First-principles data

Pb2ZnS2Te (I4mm), at 1.5 GPa by GGA-PBE → volume per atom 28.0 Å3/atom
PbSnTe2 (P4/mmm), -0.75% uniaxial strain along [100] by GGA-PBEsol → volume per atom 32.2 Å3/atom
TiAl2 (Cmcm) by EAM (force field) (remark: doubtful: it relaxed to a cell whose proportions differ from the given one's by over 8%) → volume per atom 17.2 Å3/atom [expt.: TiAl2 (Cmmm): volume = 16.09 Å³/atom (diffraction)]
MoSeTe (R3m) by PW91 → hole effective mass (harmonic mean over directions) 1.032 m_e
Ca₈MnGe₂O₁₄ (Imm2, #44) by PBE+U → volume per atom 14.6 Å3/atom
GeZnO₂ (P4/nmm, #129) by GGA-PBEsol → calculated energy band gap 0.00 eV
Cs2Cu2TiSe4 (P42/mcm), -3% biaxial strain in the (001) plane by GGA-PBEsol → strain perpendicular to the (001) plane 2.712 %
Nb2CN (P4/mmm) by GGA-PBE → second-order elastic constant C13 137.4 GPa, second-order elastic constant C33 642.8 GPa, second-order elastic constant C44 139.7 GPa, direction-averaged Drude plasma frequency 8.299 eV, Drude plasma frequency for light polarized in the basal plane 8.303 eV, intraband plasma energy for polarisation parallel to the c axis 8.292 eV